DFT results

formula  symmetry  system  theory  remark  result  experiment
TiWO3  C2/m  -  GGA-PBEsol  -  density of states within about 0.2 eV of the Fermi level 0.497 states/eV per atom  -
SnNbVS6  P3m1  -  GGA-PBEsol  -  density of states within about 0.4 eV of the Fermi level 0.456 states/eV per atom; spin polarisation near the Fermi level 40.91 %; largest spin moment on one atom 1.062 μB  -
Sr2Cu2In2Se3S3  Cm  -  r2SCAN meta-GGA  -  mean distance from S to its nearest neighbour 2.324 Å; mean distance from Se to its nearest neighbour 2.494 Å  -
In3SeF7  -  two-dimensional crystal  DFT-LDA  doubtful  ionization potential 7.72 eV  -
NaLiPb2S3  Cm  -  DD-r2SCANH+SOC  -  calculated band gap 1.89 eV  -
Ca2Rh3Al  R-3m  Rh_Al (q = 0) defect, 24-atom supercell, elemental reference states  r2SCAN meta-GGA  -  formation energy 1.43 eV  -
VSb3Se8  R-3m  -  rVV10  -  volume 26.6 Å³/atom  -
CaCoNiGe2  I-4m2  -  PET-OMat-S (machine-learned potential)  -  shear modulus (Hill average) 38.04 GPa; Young's modulus (Hill average) 99.49 GPa; elastic constant C11 137.9 GPa; elastic constant C12 35.80 GPa; elastic constant C13 76.15 GPa; elastic constant C33 134.6 GPa  -
In3Ga4PAs6  P1  -  HSE06 hybrid DFT  -  calculated widest gap near the Fermi level 0.909 eV; calculated gap between filled and empty levels 0.909 eV  -
Mg6Si2N(111)  Fm-3m  film thickness 9.8 Å  BEEF-vdW  -  ionization potential 4.11 eV  -
Y4SiGeS2(100)  I-4m2  film thickness 14.1 Å  HSE03  doubtful: it includes the strain energy of another functional's geometry  surface energy 0.75 J/m2  -
SrMg2Zn2In2  R-3m  (11-20) surface, 9.2 Å film  HSE06 hybrid DFT  -  calculated band gap 0.00 eV  -
Hf3Ru2Ir  P4/mmm  -  r2SCAN-L  -  density of states within about 0.4 eV of the Fermi level 0.549 states/eV per atom  -
Ca2BiS(11-20)  R-3m  film thickness 8.0 Å  optPBE-vdW  doubtful: it includes the strain energy of another functional's geometry  surface energy 0.78 J/m2  -
fergusonite LuNbO4  -  Mn_Nb defect, 12.5% Mn-doped  GGA-PBEsol  -  calculated widest gap near the Fermi level 1.028 eV; calculated gap between filled and empty levels 1.028 eV  -
Ba2LaTaO6  R-3  Lu_Ba defect, 1 of 8 replaced  HSE06 hybrid DFT  -  calculated widest gap near the Fermi level 5.108 eV; calculated gap between filled and empty levels 0.000 eV  -
Fr2NiCl6  Fm-3m  Cu_i (q = 0) defect, 36-atom supercell, elemental reference states  rMS-RPBEl  doubtful: it includes the strain energy of another functional's geometry  formation energy -0.71 eV  -
SrFe2P2(101)  I4/mmm  film thickness 3.6 Å  DFT-LDA  -  magnetic moment 0.75 μB/atom  -
BaZrO3  R-3c  -  GGA-PBEsol  -  calculated band gap 3.28 eV  BaZrO3 (Pm-3m): band gap = 5.02 eV (powder, diffuse reflectance)
SiAs2  -  neutral Si vacancy (site 2 of 2) in a sheet, 48-atom cell  r2SCAN meta-GGA  -  electron affinity 5.08 eV  -
Hf3GeO8  I-42m  Sc substituting for Hf (8-fold site), 1 in 12  HSE06 hybrid DFT  -  calculated widest gap near the Fermi level 6.054 eV; calculated gap between filled and empty levels 0.000 eV  -
La5CS4  -  (110)-cut slab, film thickness ~13 Å, {210}-oriented with respect to the parent cubic axes, Y in place of the outermost La  r2SCAN meta-GGA  -  density of states within about 0.2 eV of the Fermi level 0.435 states/eV per atom  -
Ga14Se7Bi2Te12  P1  far pair  r2SCAN meta-GGA  doubtful  interaction energy of the pair (negative for attraction) -0.084 eV  -
Sc2FeRuCo4C2  I4/mmm  -  r2SCAN meta-GGA  -  volume 11.6 Å³/atom  -
LaScGa2  P4/mmm  -  GGA-PBEsol  -  formation energy -0.61 eV/atom  -
monoclinic Sr2SiO4  -  Rb_Sr defect (8-fold site), 1 of 8 replaced  HSE06 hybrid DFT  -  calculated widest gap near the Fermi level 5.564 eV; calculated gap between filled and empty levels 0.000 eV; net spin moment of the cell 1 μB; largest spin moment on one atom 0.261 μB  -
Ge6Si5C3  Cm  N_C defect (next to 4 Ge), 1 of 6 replaced  r2SCAN meta-GGA  -  density of states within about 0.4 eV of the Fermi level 0.098 states/eV per atom  -
Bi2S2Te  Cm  -  rev-vdW-DF2  -  volume 28.6 Å³/atom  -
Nb2CoSi2  Immm  -  mBEEF  -  density of states within about 0.4 eV of the Fermi level 0.577 states/eV per atom  -
BaSrPt  F-43m  -  HSE06 hybrid DFT  -  calculated gap between filled and empty levels 0.000 eV  -
Sr3Pd4Sn7  P-1  V_Sn (q = 0) defect (5-fold site), 28 atoms per supercell  r2SCAN meta-GGA  -  density of states within about 0.4 eV of the Fermi level 0.424 states/eV per atom  -
CaPd2GeP  Fmm2  -  PBEsol+DMFT  -  largest lasting moment of a d shell in the paramagnet 0.013 μB; largest instantaneous moment of a d shell 0.708 μB; mass enhancement of the quasiparticles 1.015  -